First-principles data

1. Zr3C (space group R-3c): PBEsol electronic DOS g(E_F) 0.878 states/eV per atom, VRH shear modulus G 62.91 GPa, Hill Young's modulus E_H 162.5 GPa, elastic tensor component C11 217.2 GPa, elastic tensor component C12 83.63 GPa, elastic tensor component C13 84.25 GPa
2. 3C-silicon carbide (space group F-43m), -1% isotropic strain within the (001) plane: PBE energy relative to the unstrained structure 2.894 meV atom⁻¹, avg. in-plane stress (+ = tension) -4.413 GPa
3. Zr2N2O (space group I4/mmm): MACE-MPA-0 (machine-learned potential) bulk modulus B_0 131 GPa
4. Cd4SSe2Te (space group P3m1): r2SCAN ΔE_f -0.69 eV atom⁻¹
5. AlScN2 (space group R-3m), +1% [11-20] uniaxial strain: PBEsol hole effective mass (harmonic mean over directions) 0.484 m_0, energy relative to the unstrained structure 1.206 meV atom⁻¹, uniaxial stress (tension positive) 3.917 GPa
6. NbTaAl2Se8 (space group C2/m), with the lattice vectors of V2TaNbSe8: PBEsol density of electronic states g(E) within roughly 0.4 eV on either side of the Fermi level 0.285 states/eV per atom
7. Ga6P4SbAs (space group Pm), (001) plane strained biaxially by -3.6%, remaining dimensions unchanged: GLLB-SC theoretical E_g^dir 0.735 eV
8. PbSi6C4Ge3 (space group R3m): AM05 ΔE_f 0.18 eV atom⁻¹
9. LiAsSe2 (space group Cm): PBE (remark: doubtful: it includes the strain energy of another functional's geometry) ΔE_f -0.54 eV atom⁻¹
10. CdHgTe2 (space group P4/mmm), +0.75% uniaxial strain along [001]: LDA density of electronic states g(E) within roughly 0.2 eV on either side of the Fermi level 0.475 states/eV per atom, energy relative to the unstrained structure 0.491 meV atom⁻¹, uniaxial stress (tension positive) 0.762 GPa
11. monoclinic ZrO2 (space group P21/c), +1.6% biaxial strain in the (100) plane: PBE volume 12.3 Å^3/atom; vs experimental value: unstrained ZrO2 (P21/c): volume = 11.88 Å³/atom (diffraction)
12. L12 Au3Li: SevenNet-l3i5 (machine-learned potential) polycrystalline longitudinal sound velocity 2.915 km/s, transverse elastic wave velocity in the polycrystal 1.163 km/s, θ_D from the mean sound velocity 152.8 K